DFT results

[r²SCAN] ZnZrMg (P4/nmm, tetragonal): C44 = 64.13 GPa
[MACE-MPA-0 (machine-learned potential)] Co2Rh2Ru3 (C2/m, monoclinic): E_f = 0.1 eV per atom
[r²SCAN] GaY (Cmcm, orthorhombic), ε_[100] = -1%, uniaxial: cell length a = 4.295 Å, lattice constant b = 10.87 Å, cell parameter along the c axis = 4.080 Å, density ρ = 5.533 g/cm^3, average distance from each atom to its closest neighbor = 2.824 Å, shortest Ga nearest-neighbour distance = 2.604 Å [measured: GaY (Cmcm): a = 4.302, b = 10.86, c = 4.073 Å (on the paper's own axes)]
[GFN1-xTB (tight binding)] Ge8SiC7 (P3m1, trigonal), under 1 GPa pressure: near-Fermi-level density of states (DOS, window half-width ≈ 0.4 eV) = 0.248 states/eV per atom
[PBEsol] Co3FeSc2 (R-3m, rhombohedral): Hill shear modulus = 60.90 GPa, Young's modulus (Voigt–Reuss–Hill average) = 154.9 GPa, C11 = 205.3 GPa, C12 = 75.77 GPa, C13 = 60.92 GPa, C33 = 211.3 GPa
[PBEsol] rock-salt magnesium selenide: highest phonon frequency at q = 0 for the cell used in the calculation = 329.2 cm-1
[r²SCAN+D4] Bi2SbGaS6 (R3m, rhombohedral), under 6 GPa pressure (remark: doubtful: the gap is so narrow that the bands may be inverted): electron effective mass m* = 0.23 m₀
[HSE06] Al4Cu2Ir (Cmmm, orthorhombic), under 6 GPa pressure: calculated bandgap energy = 0.0 eV